DFT results

At the r2SCANh level, Ag16ScAl15Se8S24 [P1] shows a formation energy per atom of -0.93 eV atom⁻¹.

At the DFT-r2SCAN level, the (112) surface of In2SbAs [P-4m2] shows a surface energy per unit area of 0.59 J/m2.

According to DFT-HSE06, LiH2SeI [Pmma] has a calculated band gap Eg of 4.31 eV.

At the DFT-r2SCAN level, brown phase BaNd2CuO5 shows a volume of 14.6 Å³ per atom. Experiment gives it a volume of 14.49 Å³/atom (diffraction).

According to DFT-r2SCAN, the Pd2Ag(103) surface [I4/mmm] has an electron work function of 5.01 eV.

At the DFT-r2SCAN level, the (110) surface of Cu2GaAlSe2S2 [C2] shows a surface energy per unit area of 0.49 J/m2.

According to r2SCAN+rVV10, ScTe [Fm-3m] has a volume of 25.1 Å³ per atom. As measured, ScTe (P63/mmc) has a volume of 24.71 Å³/atom (293 K, diffraction).

At the DFT-r2SCAN level, Bi5Ir2O12 [C2/m] shows a formation energy per atom of -1.12 eV atom⁻¹.

According to DFT-r2SCAN, BaFe2As2 [I4/mmm] has a density ρ of 6.15 g/cc, an E_compound − E_competing phases of -90 meV per atom, a cohesive energy of 4.11 eV atom⁻¹ and a density of states at the Fermi level of 0.09 per eV per atom.

At the RPBE level, Ti3CN2 [Immm] shows an E_ads(N) from RPBE of 0.23 eV.

At the DFT-r2SCAN level, ScPd7Ge2 [I4/mmm] shows a density ρ of 9.64 g/cc, an E_compound − E_competing phases of 32 meV per atom, a cohesive energy of 4.70 eV atom⁻¹ and a density of states at the Fermi level of 0.30 per eV per atom.

According to r2SCAN+rVV10, Li2Ag5Cd5 [C2/m] (remark: 51% if the elements aren't told apart) has a largest {hkl} Wulff area fraction of 26 %.

According to DFT-HSE06, K3GaS3 [P21/c] has a volume of 28.5 Å³ per atom.

At the DFT-r2SCAN level, a neutral Zn vacancy in ZnZrN2 [Pna21] shows a net moment change per monovacancy (ΔM_vac) of 2 Bohr magnetons.

According to r2SCAN+rVV10, the (112) surface of BePbP2 [I-42d] (remark: from the mean of two faces 0.9 eV apart; about 0.4 eV more on a face of like energy; a learned potential puts a cut that couldn't be used 0.07 J/m² lower) has an E_vac − E_CBM (semilocal DFT) of 4.46 eV and an IE (semilocal DFT) of 4.75 eV.

According to DFT-HSE06, Y3Au3Bi4 [I-43d] has a calculated band gap Eg of 0.71 eV.

At the DFT-HSE06 level, YMoO3 [Pnma] shows a calculated minimum direct band gap of 2.67 eV.

According to r2SCAN+rVV10, Tb3SnTe2 [C2/c] has a density ρ of 8.00 g/cc, an E_compound − E_competing phases of -16 meV per atom and a density of states at the Fermi level of 0.31 per eV per atom.

At the r2SCAN+rVV10 level, the DyBiTe3(0001) surface [R3m] shows a surface energy per unit area of 0.18 J/m2.

According to DFT-r2SCAN, the NaSr2O(011) surface [Cmme] (remark: perhaps lowered by a distortion) has a surface energy per unit area of 0.32 J/m2.

At the r2SCAN+rVV10 level, La2Ir2Sn [P4/mbm] shows a magnetization M of 0.00 μ_B/atom.

At the DFT-HSE06 level, TlGe3SbTe5 [Cm] shows a magnetization M of 0.00 μ_B/atom.

According to RPBE, the Zn4BeS5(100) surface [I-4m2] has an E_ads(H) from RPBE of 2.01 eV.

At the B3LYP level, InGa31O48 [R3] shows a magnetization M of 0.00 μ_B/atom.

According to DFT-r2SCAN, the MgZn2P2(10-10) surface [P-3m1] has a surface energy per unit area of 0.71 J/m2.

According to DFT-r2SCAN, orthorhombic BaCl2 has a calculated band gap Eg of 5.57 eV.

According to DFT-r2SCAN, the Y2SiTe(001) surface [I41/amd] has a surface energy per unit area of 0.69 J/m2.

According to the study of a defect (r2SCAN+rVV10, against HSE06's band edges), As on Te's site in Ga2Te3 [Cc] has an energy of formation of the defect with the Fermi energy at the gap centre, in the growth limit that favours it of 0.17 eV and a mid-gap defect formation energy minimised over sites and allowed chemical potentials of 0.17 eV.

At the the study of a defect (r2SCAN, against HSE06's band edges) level, interstitial O (O_i) in Gd2S3-type Y2O3 shows an energy of formation of the defect with the Fermi energy at the gap centre, in the growth limit that favours it of 1.64 eV and a midgap interstitial formation energy E_form relative to the elemental phase of 0.54 eV.

According to DFT-r2SCAN, MgTaIr2 [I4/mmm] has a shear modulus G of 123 GPa and an elastic modulus of 315 GPa.

According to DFT-r2SCAN, SrSi4O9 [P321] has a shear modulus G of 71 GPa and an elastic modulus of 179 GPa.

At the r2SCAN+rVV10 level, Mg5Se4S [Immm] shows a bulk modulus B0 of 70 GPa.